Computed values

According to MACE-MPA-0 (machine-learned potential), orthorhombic W2Ni2AgAu in Imma has a G_VRH of 39.79 GPa, an E_VRH of 111.0 GPa, a ν (Hill average) of 0.396, a vL (polycrystal) of 3.976 km/s, a polycrystalline transverse sound velocity of 1.653 km/s and an elastic Debye temperature θD of 225.7 K.
At the rSCAN level, tetragonal CdZn3O4 in P-4m2 (ε_biax = -2.25% in the (001) plane, all other strains zero) shows a calculated band-gap energy of 0.7 eV. As measured, CdZn3O4 (alloy, P63mc) has a band gap of 2.46 eV (film, near-band-edge luminescence).
According to PBEsol, orthorhombic Sr2PdGa3 in Fmmm has an enthalpy of formation of -0.5 eV per atom.
According to PET-OMat-S (machine-learned potential), Sc4CSb2 in I4/mmm has an enthalpy of formation of -0.9 eV per atom.
According to MACE-MPA-0 (machine-learned potential), Ti2Mo2C3 in R3m has an enthalpy of formation of -0.5 eV per atom.
At the HSE06 level, monoclinic Co2Pt2Cu3 in C2/m shows an enthalpy of formation of -0.2 eV per atom.
At the PBEsol level, Cd2SnSiP4 in I-4 shows a calculated band-gap energy of 1.1 eV.
According to HSE06+BSE, keatite (SiO2) has an electron–hole binding energy of the lowest direct excitonic state of 1.277 eV and an index of refraction at 589 nm (excitons included) of 1.554. Measurements on SiO2 (amorphous, vitreous silica) find a refractive index of 1.45. Measurements on SiO2 (α-quartz, P3121) find an exciton binding energy of 0.6 eV (single crystal, approximate, absorption edge minus first exciton peak).
At the r2SCAN level, tetragonal Ca5Pb4Al in P4/mmm (at a pressure of 2 GPa) shows an atomic volume of 28 Å3/atom.
According to r2SCAN, tetragonal IrPtCuAl6 in P4mm has a density of electronic states g(E) within roughly 0.2 eV on either side of the Fermi level of 0.393 states/eV per atom.
According to r2SCAN, trigonal NiAgPd2In2 in P3m1 (+2% biaxial strain parallel to (11-20)) has a strain perpendicular to the (11-20) plane of -1.880 %.
At the HSE06 level, rhombohedral GeSb6S10 in R-3m (ε_biax = +3% in the (0001) plane, all other strains zero) shows a calculated band-gap energy of 0.7 eV.
At the PET-OMat-S (machine-learned potential) level, rhombohedral WRuNiSi3 in R3m shows an atomic volume of 15 Å3/atom.
At the AM05 level, hexagonal PuRu3B2 in P6/mmm shows an atomic volume of 13 Å3/atom.
At the PET-MAD-S 1.6 (machine-learned potential) level, trigonal MgTiF6 in P-31c (+3% strain along [0001], no Poisson relaxation) shows a strain energy Es of 3.706 meV/atom and an axial stress under uniaxial loading (tensile positive) of 3.242 GPa.
At the PET-OMAD-S (machine-learned potential) level, orthorhombic Mg3Cu2Zn in Cmmm (remark: without LO-TO splitting) shows a highest Γ-point phonon frequency of 283 cm^-1.